## Sn₂S₃Se, 2D form
HSEsol results
calculated VBM–CBM gap: 1.80 eV

## Pb₅ZnS₃Te₃ in P3m1, on the lattice of Pb5CdS3Te3
r²SCAN results
median photon energy of the optical transitions: 2.859 eV

## NiCuAl2 in P4/mmm, +1% biaxial strain in the (001) plane
TM results
V/N: 12.3 Å3/atom

## Mg2Pt4AlGa3 in Fmm2
BEEF-vdW results
remark: doubtful: it includes the strain energy of another functional's geometry
enthalpy of formation: -0.67 eV/atom

## InSbSe2 in P4/mmm
r²SCAN results
remark: doubtful: the cell is unstable against strain in DFT
polycrystalline Young's modulus (Hill): 56.43 GPa
Poisson's ratio (Voigt–Reuss–Hill average): 0.343
aggregate compressional wave velocity V_P: 3.728 km s⁻¹
polycrystalline shear wave velocity: 1.824 km s⁻¹
θ_D from the mean sound velocity: 206.1 K

## MnFeNi₂ in Pmmm, +1.5% uniaxial strain along [001]
MEAM (force field) results
remark: not the ground state
energy difference ΔE with respect to the unstrained lattice: 1.465 meV atom⁻¹
σ (uniaxial, tension positive): 2.626 GPa

## C₁₆H₁₆N₂Se₄ in P-1
HISS results
calculated min. direct gap: 2.385 eV
hole effective mass (harmonic mean over directions): 2.403 m_0

## Pd₄Cu₃Ga in Cmmm, Cmmm order with 42% unlike pairs
rMS-RPBEl results
remark: doubtful: it includes the strain energy of another functional's geometry
relative energy vs. I4/mmm ordering: 5.133 meV atom⁻¹

## Ag₂CdGeTe₃Se in Cm
MACE-MPA-0 (machine-learned potential) results
polycrystalline shear modulus in the Voigt-Reuss-Hill approximation: 10.99 GPa
polycrystalline Young's modulus (Hill): 29.89 GPa
Poisson's ratio (Voigt–Reuss–Hill average): 0.359
aggregate compressional wave velocity V_P: 2.986 km s⁻¹
polycrystalline shear wave velocity: 1.399 km s⁻¹
θ_D from the mean sound velocity: 147.9 K

## Ag3Au3In2 in C2, +2% biaxial strain in the (001) plane
r²SCAN results
longest In bond length in the first coordination shell: 3.057 Å
strain perpendicular to the (001) plane: -2.834 %

## Ba₅YC₆ in C2/m, at 1 GPa
MACE-MPA-0 (machine-learned potential) results
V/N: 24.0 Å3/atom

## RuAgCo in P3m1, on the lattice of RuIrCo
PBEsol results
density of states within about 0.2 eV of the Fermi energy: 0.904 states/eV per atom
spin polarisation of the electronic states near the Fermi level: -26.41 %
largest on-site spin moment: 1.662 μ_B

## V2CoNiSi2 in P-4m2, -1% biaxial strain in the (001) plane
optB88-vdW results
remark: doubtful
net magnetic moment μ: 0.10 μB per atom

## Ca₄Al₂Ge₂AsP in Pm, on the lattice of Sr4Al2Ge2AsP
r²SCAN results
energy at which optical absorption first reaches 10 per micrometre: 1.062 eV
optical reflectance for 589 nm light: 38.50 %
index of refraction at 589 nm: 3.720
index of refraction at 193 nm: 1.106
extinction coefficient k at 193 nm: 1.838

## MnC₄N₆ in P4₂/mnm
PBEsol+SOC results
remark: not the ground state
largest on-site spin moment: 4.371 μ_B
largest absolute orbital contribution to an atom's magnetic moment: 0.001 μ_B
experiment: MnC4N6 (Pnnm): ordered moment = 4.61 μB (for Mn, neutron powder diffraction)

## Ta₃V₂Ni in Cmmm
RPA@r2SCAN results
enthalpy of formation: -0.01 eV/atom

## Ga₂Al₂BAs₅ in Cm, Cm order with 53% unlike pairs
GFN1-xTB (tight binding) results
remark: doubtful: it includes the strain energy of another functional's geometry
relative energy vs. the Cm ordering with 58% heteroatomic pairs: 2.806 meV atom⁻¹

## CsRb₃P₂Br₁₀ in Pmm2, at 0.5 GPa
r²SCAN results
remark: doubtful
electron effective mass: 0.62 m_0

## RhMn3Ag2 in Amm2
HSE06 results
remark: not the ground state
calculated VBM–CBM gap: 0.00 eV

## RbV₂S₂O in P4/mmm
PBEsol results
V/N: 17.8 Å3/atom

## 15R-SiC in R3m, +0.8% uniaxial strain along [1-100]
LDA results
electron effective mass: 0.35 m_0
experiment: unstrained SiC (15R, R3m): electron mass = 1 m_e

## Mg₂AsN₃ in Cmce
PBEsol results
V/N: 11.4 Å3/atom

## ZrTeFI in P1
rVV10 results
enthalpy of formation: -1.80 eV/atom

## CH₃Cl in Cmc2₁, at 6 GPa
HSE06+D3 results
lattice parameter a: 5.699 Å
b-axis lattice constant: 4.577 Å
unit-cell edge length c: 6.866 Å
calculated density: 1.873 g/cc
average nearest-neighbor distance ⟨d_NN⟩: 1.218 Å
shortest center-to-vertex distance in the C coordination polyhedron: 1.081 Å

## CrRuIrGa in R3m, +2% uniaxial strain along [1-100], other dimensions held
HSE06 results
largest on-site spin moment: 2.707 μ_B

## Mg2Ge in Pnma, +1.6% biaxial strain in the (001) plane
CHGNet 0.3.0 (machine-learned potential) results
energy difference ΔE with respect to the unstrained lattice: 1.806 meV atom⁻¹
average in-plane stress (tensile positive): 0.848 GPa

## Ti₂Co₂Al in Immm
HSE06 results
B_0: 175 GPa

## Y₆Fe₄AgAu in I4/mmm
PBEsol results
V/N: 19.8 Å3/atom

## Sn₂GePb in I-42d
PBEsol+D3(BJ) results
density of states within about 0.2 eV of the Fermi energy: 0.119 states/eV per atom

## Cd7STe6 in R3m, +0.5% biaxial strain in the (0001) plane
HSE06 results
calculated VBM–CBM gap: 1.22 eV

## Ru4Au5 in I4/mmm
r²SCAN results
density of states within about 0.2 eV of the Fermi energy: 1.024 states/eV per atom
polycrystalline shear modulus in the Voigt-Reuss-Hill approximation: 67.25 GPa
polycrystalline Young's modulus (Hill): 181.5 GPa
elastic constant C11: 258.8 GPa
elastic constant C12: 150.5 GPa
elastic constant C13: 173.2 GPa

## InGaBi₂ in C2/m
PBEsol results
calculated VBM–CBM gap: 0.00 eV